## ZrSeTe, Bi-on-Se substitution in a sheet, 1 in 12
r2SCAN results
remark: doubtful
energy of substitution: 2.58 eV

## TiVO4 (P-1, No. 2), P-on-O substitution (site 3 of 4), 1 in 24
r2SCAN results
a-axis length: 3.793 Å
cell length b: 6.287 Å
cell length c: 6.580 Å
mean dopant–neighbour distance over the 4 closest atoms: 2.390 Å
ΔV_atom/V_atom: 2.312 %

## AsP3 (R3, No. 146)
PET-OMat-S (machine-learned potential) results
average volume per atom: 20.6 Å^3/atom

## NbV5 (P2/m, No. 10)
WC results
N(E) within ~0.4 eV of EF: 1.564 states/eV per atom

## SrLaGa2 (P-1, No. 2), neutral Ga self-interstitial, 32-atom cell
PBEsol results
N(E) within ~0.4 eV of EF: 0.777 states/eV per atom

## Cd2SnO4 (C2/m)
r2SCAN+rVV10 results
electron effective mass: 0.19 m_e
experiment: Cd2SnO4 (phase not stated): electron mass = 0.39 m_e (film, 7e+20 carriers per cm³, 298 K, degenerate n-type, sputtered, from imaginary permittivity, optical Drude analysis)

## nickel monogermanide(0 0 1) surface (P4/nmm, No. 129), 14.4 Å film
r2SCAN+rVV10 results
work function Φ: 4.79 eV

## Sc2CoAl8 (P4/mmm, No. 123)
PBEsol results
N(E) within ~0.4 eV of EF: 0.331 states/eV per atom

## C15 TiCo2, Y-on-Ti substitution, 1 in 8
r2SCAN results
a-axis length: 6.644 Å
mean dopant–neighbour distance over the 16 closest atoms: 2.876 Å
ΔV_atom/V_atom: 3.047 %

## In2Ga4P3As3 (P1), neutral As-on-In antisite (next to 4 As), 24-atom cell, from the pure elements
LDA results
remark: doubtful: it includes the strain energy of another functional's geometry
energy of formation: 1.54 eV

## RbMgIrCl6 (P312), (11-20) surface, 12.5 Å film
HSE06 results
computed direct gap Eg,dir: 2.509 eV

## W2SSe3 (Imm2, No. 44)
HSE06+D3(BJ) results
computed largest spacing between adjacent energy levels near the Fermi level: 1.471 eV
computed occupied-unoccupied gap: 1.471 eV

## HfTiInN (P-3m1, No. 164), neutral Hf on the Ti site, 32-atom cell, from the pure elements
HSE06 results
remark: doubtful: it includes the strain energy of another functional's geometry
energy of formation: 0.22 eV

## InGa3Al2AsSb5 (P1, No. 1)
MACE-MPA-0 (machine-learned potential) results
arithmetic mean of the Voigt and Reuss shear moduli: 24.23 GPa
Young's modulus (Voigt–Reuss–Hill average): 62.44 GPa
highest Γ-point phonon frequency of the simulation cell: 303.1 cm-1
ΔH_mix relative to Ga4Al2AsSb5 (C2) and In4Al2AsSb5 (C2): 6.922 meV/atom
Poisson's ratio (Hill): 0.288
empirically predicted hardness HV: 3.659 GPa

## Au15AgIn4 (P4/mmm, No. 123), Sn-on-In substitution (site 2 of 2), 1 in 8
MACE-MPA-0 (machine-learned potential) results
energy of substitution: 0.35 eV

## FeNi5(1 0 1) surface (P4/mmm, No. 123), 11.9 Å film
HSEsol results
maximum site-projected spin moment: 3.330 Bohr magnetons

## TiMo2Al2(1 0 0) surface (P4/mbm, No. 127), 13.5 Å film
r2SCAN+SOC results
N(E) within ~0.2 eV of EF: 0.569 states/eV per atom

## Hf2NbS3Te3 (P3m1, No. 156), Bi-on-Nb substitution, 1 in 4
OFR2 results
remark: doubtful: it includes the strain energy of another functional's geometry
energy of substitution: 2.07 eV

## Ni6TiSi3Ge (Amm2, No. 38)
HSE06 results
formation energy per atom: -0.58 eV/atom

## La6CN2O3 (C2/m, No. 12), neutral La self-interstitial, 36-atom cell
PBEsol results
N(E) within ~0.4 eV of EF: 0.330 states/eV per atom

## Ta2GaC MAX phase, Cl-on-C substitution, 1 in 8
r2SCAN results
N(E) within ~0.4 eV of EF: 0.342 states/eV per atom

## RbMnVBr6 (P312, No. 149)
PBEsol results
remark: without LO-TO splitting
highest-frequency Γ mode without LO–TO splitting: 259 cm-1

## NaRaIrH6 (F-43m, No. 216)
HSE06 results
a-axis length: 7.964 Å
density: 5.881 g/cm3
average nearest-neighbour interatomic distance: 1.931 Å
minimum interatomic distance: 1.674 Å

## InSn2Sb (I-42d, No. 122)
r2SCAN results
formation energy per atom: -0.01 eV/atom

## SrSiS3 (Pm-3m)
PBEsol results
N(E) within ~0.4 eV of EF: 0.386 states/eV per atom

## Ba2Pt8As (Cm, No. 8)
r2SCAN results
N(E) within ~0.4 eV of EF: 0.478 states/eV per atom

## silver aluminium diselenide (P-4m2, No. 115), Zn-on-Ag substitution, 1 in 8
HSE06 results
computed largest spacing between adjacent energy levels near the Fermi level: 1.585 eV
computed occupied-unoccupied gap: 0.000 eV
experiment: undoped AgAlSe2 (I-42d): band gap = 2.55 eV

## Hf3FePt12 (P4/mmm, No. 123), Ta-on-Hf substitution (site 1 of 2), 1 in 6
PBEsol results
energy of substitution: 1.66 eV

## RbAu2AsS4 (I222, No. 23)
r2SCAN results
formation energy per atom: -0.45 eV/atom

## PbSnSe2(0 0 1) surface (Cmmm, No. 65), 15.1 Å film
r2SCAN results
ionisation energy: 4.15 eV

## Ti2NbIn(1 1 0) surface (P4/mmm, No. 123), 7.1 Å film
r2SCAN results
average nearest-neighbour interatomic distance: 2.778 Å
z_max − z_min of the slab's atomic positions: 5.020 Å
minimum interatomic distance: 2.705 Å

## Mn2PtPd (Pmmm)
PBEsol results
remark: not the ground state
N(E) within ~0.2 eV of EF: 0.452 states/eV per atom
mean Fermi velocity ⟨vF⟩: 5.559 10⁵ m/s
spin polarisation in the vicinity of the Fermi level: -31.36 %
maximum site-projected spin moment: 3.829 Bohr magnetons
experiment: Mn2PtPd (L1_0 (CuAu-I type), Pt/Pd disordered, P4/mmm): ordered moment = 4.093 μB (for Mn, 296 K, neutron powder diffraction)